{"compound": "GaKH₄", "space_group": "#141", "method": "hybrid DFT (HSE06)", "volume per atom [Å3/atom]": 15.3, "observed": "GaKH4 (Pnma): volume 15.26 Å³/atom (diffraction)"}
{"compound": "VMnO₃F₃", "space_group": "#146", "method": "DFT-PBEsol", "volume per atom [Å3/atom]": 11.2}
{"compound": "MgZn2-type Ru₂Sc", "method": "DFT (r2SCAN)", "volume per atom [Å3/atom]": 16.1}
{"compound": "Cr₂BaH₆", "space_group": "#65", "method": "DFT (r2SCAN)", "volume per atom [Å3/atom]": 11.8}
{"compound": "Cr₂CsNSe₂", "space_group": "#25", "method": "DFT-PBE", "volume per atom [Å3/atom]": 20.9}
{"compound": "Co₄ThP₃", "space_group": "#123", "method": "DFT-PBE", "volume per atom [Å3/atom]": 13.9}
{"compound": "GeSbTe", "space_group": "#156", "method": "r2SCAN+D4", "volume per atom [Å3/atom]": 29.1}
{"compound": "VNi₂LiO₄", "space_group": "#2", "method": "r2SCAN+U", "volume per atom [Å3/atom]": 9.0}
{"compound": "CdI2-type MgI₂", "method": "r2SCAN+rVV10", "volume per atom [Å3/atom]": 34.3, "observed": "volume 34.18 Å³/atom (150 K, diffraction)"}
{"compound": "NbAlB", "space_group": "Cmcm", "method": "DFT-PBE", "volume per atom [Å3/atom]": 12.8}
{"compound": "InCo₂Se₄", "space_group": "#111", "method": "DFT (r2SCAN)", "volume per atom [Å3/atom]": 24.9}
{"compound": "SrFeO3", "space_group": "R3m", "method": "DFT (r2SCAN)", "volume per atom [Å3/atom]": 11.8}